How well do first-principles methods describe C4H2CuN2O2 (C2/c)?

### Volume
| source | value | notes |
|---|---|---|
| measured | 10.93 Å³/atom | 293 K, diffraction |
| r²SCAN+rVV10 | 10.47 Å³/atom | calculated |